compound & space group & case & theory & remark & result & experiment \\
\hline
AlZr$_3$ & Pm-3m & - & GGA-PBE & - & density 5.938 g/cm³; mean distance to the nearest neighbour 3.098 Å; lattice constant a 4.381 Å; mean distance from the Zr site to its 12 nearest neighbours 3.098 Å & density = 5.971 g/cm³ (X-ray density), a = 4.372 Å (Cu3Au type) \\
BCFeY & P4mm & - & MACE-MPA-0 (machine-learned potential) & without LO-TO splitting & highest zone-center phonon frequency 1067 cm⁻¹ & - \\
InSbTe$_3$ & - & isolated sheet, -2% uniaxial strain along the shortest lattice vector & GGA-PBEsol & doubtful: the cells may differ in a second way, such as a distortion that only some of them made, so their differences needn't come from the stated change & electron affinity 4.42 eV & - \\
Hf$_2$O$_8$TiZr & Pm & under biaxial strain of +4.5% in the (010) plane, other dimensions fixed & SevenNet-0+D3(BJ) (machine-learned potential) & - & energy relative to the unstrained cell 44.97 meV/atom; mean in-plane stress, positive in tension 12.50 GPa & - \\
Cr$_2$MoO$_9$ & Cmmm & - & GGA-PBEsol & doubtful & density of states within about 0.4 eV of the Fermi level 0.339 states/eV per atom & - \\
C$_2$NbSi & P-4m2 & - & r²SCAN & - & density of states within about 0.2 eV of the Fermi level 0.652 states/eV per atom; mean Fermi velocity 3.384 10⁵ m/s & - \\
zinc-blende MnTe & - & under 3 GPa pressure & r²SCAN & - & largest spin moment on one atom 4.460 μB & MnTe (NiAs type, P63/mmc) at ambient pressure: ordered moment = 5 μB (for Mn) \\
Ge$_5$SiSn$_2$ & P3m1 & - & DFT-LDA & - & formation energy 0.07 eV per atom & - \\
Co$_2$NiPd & P2$_1$/m & (100) in-plane biaxial strain of +2% & rSCAN & - & net magnetic moment 1.18 μB per atom & - \\
TiZrTaV & Pmm2 & - & GGA-PBEsol & - & density 8.977 g/cm³; mean distance to the nearest neighbour 2.769 Å; lattice constant a 3.289 Å; lattice constant b 4.435 Å; lattice constant c 4.705 Å; mean distance from the Ti site to its 14 nearest neighbours 3.011 Å & - \\
Ba$_2$O$_6$SnTi & P4/mmm & (110) in-plane biaxial strain of +0.5% & GGA-PBEsol & doubtful & hole mass (harmonic mean over directions) 1.146 m_e & - \\
O$_6$PbSnTi$_2$ & P4mm & (110) in-plane biaxial strain of -1.5% & r²SCAN & - & volume 13.1 Å³ per atom & - \\
Br$_6$CdCs$_2$Pb & P4/mmm & (100) in-plane biaxial strain of -1.5% & HSE06@PBE & - & theoretical smallest direct gap 2.504 eV & - \\
ScAlO3 & C2/m & - & GGA-PBEsol & - & mean electron effective mass 1.31 electron masses & - \\
Al$_3$O$_6$Y & R3 & at the lattice parameters of InAl$_3$O$_6$ & DFT-LDA & - & mean electron effective mass 0.46 electron masses & - \\
O$_3$Sc$_2$ & R-3c & +1% uniaxial strain parallel to [0001] & CHGNet 0.3.0 (machine-learned potential) & - & volume 12.0 Å³ per atom & unstrained O3Sc2 (Ia-3): volume = 11.92 Å³/atom (diffraction) \\